At the DFT-PBE level, CPb3 (No. 115) shows a volume of 28.5 Å³/atom.
At the DFT-PBE level, Ti2N2O (No. 36) shows a static dielectric constant of 12.0.
According to DFT-r2SCAN, Sn5Ge11 (No. 156) has a formation energy of 0.07 eV/atom.
According to DFT-r2SCAN, Li4Br3Cl (No. 221) has a hole mass (harmonic mean over directions) of 0.979 m_e.
According to DFT-PBE, HfNbN2 (P-6m2) has a density of states within about 0.2 eV of the Fermi level of 0.349 states/eV per atom and a mean Fermi velocity of 4.528 10⁵ m/s.
At the SevenNet-l3i5 (machine-learned potential) level, ZnSnPAs (No. 24) (remark: without LO-TO splitting) shows a highest zone-center phonon of 297 cm-1.
According to DFT-r2SCAN, CsCl-type ruthenium monoaluminide (external pressure of 6 GPa) has a volume of 12.9 Å³/atom. In experiments on RuAl (Pm-3m) at ambient pressure, the volume is 13.39 Å³/atom (diffraction).
According to DFT (LDA), ZrNbCN (No. 99) (+3% uniaxial strain parallel to [001]) has a density of states within about 0.4 eV of the Fermi level of 0.389 states/eV per atom.
According to GW (G₀W₀@PBE), MgCdSnGeO6 (No. 146) (+3% isotropic strain within the (0001) plane) has a calculated smallest direct gap of 2.787 eV.
According to HSE03, a sheet of HgSnCl4 has an ionization potential of 7.36 eV.
According to LAK, W3Ge2Si4 (No. 8) (+1.5% isotropic strain within the (100) plane) (remark: doubtful) has a density of states within about 0.2 eV of the Fermi level of 0.082 states/eV per atom.
According to r2SCAN+rVV10, TiAg (No. 129) has a volume of 16.6 Å³/atom. Measurements on TiAg (P4/mmm) find a volume of 17.17 Å³/atom (diffraction).
According to DFT-PBE, indium monobismuthide (No. 129) (-2.4% uniaxial strain parallel to [001]) (remark: doubtful) has a density of states within about 0.2 eV of the Fermi level of 0.321 states/eV per atom.
At the GW (G₀W₀@PBE) level, cubic sodium metatantalate (No. 221) shows a calculated band gap of 3.58 eV. In experiments on NaTaO3 (orthorhombic perovskite, Pnma), the band gap is 4.0 eV.
At the MACE-MPA-0 (machine-learned potential) level, LiLaIn6 (P4/mmm) (+3% uniaxial strain along [110]) shows a volume of 25.9 Å³/atom.
At the DFT-PBE level, Ag2SnCl6 (No. 128) shows an electron effective mass of 0.45 m_e.
According to WC, Ga2InPAs2 (No. 119) has a hole mass (harmonic mean over directions) of 0.068 m_e.
At the DFT-PBEsol level, Pd3Nb2Se8 (No. 55) (external pressure of 1.5 GPa) (remark: doubtful) shows a hole mass (harmonic mean over directions) of 0.629 m_e.
According to DFT-PBEsol, Ga2AlAsSb2 (No. 156) (+1.5% isotropic strain within the (0001) plane) has a volume of 27.4 Å³/atom.
According to HSEsol, D019 Ti3Ga (+0.75% uniaxial strain parallel to [11-20]) has a calculated band gap of 0.00 eV.
At the PBE+D3 level, BP (R-3m) shows a shear modulus (Hill average) of 163.1 GPa, a Young's modulus (Hill average) of 366.2 GPa, an elastic constant C11 of 404.1 GPa, an elastic constant C12 of 59.82 GPa and an elastic constant C13 of 31.64 GPa. Experiment gives BP (F-43m) a shear modulus of 136 GPa and a Young's modulus of 362 GPa (polycrystal, nanoindentation).
At the SevenNet-0+D3(BJ) (machine-learned potential) level, ZnCl2 (P42/nmc) shows an elastic constant C44 of 8.51 GPa and a Poisson's ratio (Hill average) of 0.286.
At the revTPSS level, Re2MoO9 (No. 65) (remark: doubtful) shows a density of states within about 0.4 eV of the Fermi level of 0.296 states/eV per atom.
At the DFT-PBE level, TaMnRhAl (F-43m) shows a density of 10.74 g/cm³, a mean distance to the nearest neighbour of 2.638 Å, a lattice constant a of 6.093 Å and a mean distance from the Rh site to its 8 nearest neighbours of 2.638 Å.
At the AM05 level, TaWNb2P4 (No. 38) (in the unit cell of TaWMo2P4) shows a density of states within about 0.2 eV of the Fermi level of 0.289 states/eV per atom.
According to DFT-PBEsol, AuLi2AsTe4 (P-42m) (-2.4% biaxial strain in the (110) plane, other dimensions held) has a density of states within about 0.2 eV of the Fermi level of 0.351 states/eV per atom, an energy relative to the unstrained cell of 7.144 meV/atom and a mean in-plane stress, positive in tension of -1.633 GPa.
According to SevenNet-l3i5 (machine-learned potential), Ti3MoCo8 (No. 160) has a lowest optical phonon at the zone centre (negative if imaginary) of 45.42 cm⁻¹.
At the DFT (LDA) level, HfTaGa4 (Pmmm) (remark: doubtful: it includes the strain energy of another functional's geometry) shows a formation energy of -0.16 eV/atom.
According to SevenNet-l3i5 (machine-learned potential), BePdF6 (No. 148) (-1.2% isotropic strain within the (0001) plane) has an energy relative to the unstrained cell of 0.806 meV/atom and a mean in-plane stress, positive in tension of -1.046 GPa.
According to PBE+U, layered Li2MnO3 has a largest spin moment on one atom of 2.924 μB. As measured, it has an ordered moment of 2.345 μB (for Mn, 6 K, neutron powder diffraction).
According to CHGNet 0.3.0 (machine-learned potential), half-Heusler LaPtBi (F-43m) has a volume of 28.2 Å³/atom.
At the DFT-PBEsol level, Li2GaAlO4 (No. 12) (+1.5% isotropic strain within the (010) plane) shows a longest distance from Li to its first shell of neighbours of 2.219 Å and a strain normal to the (010) plane of -0.504 %.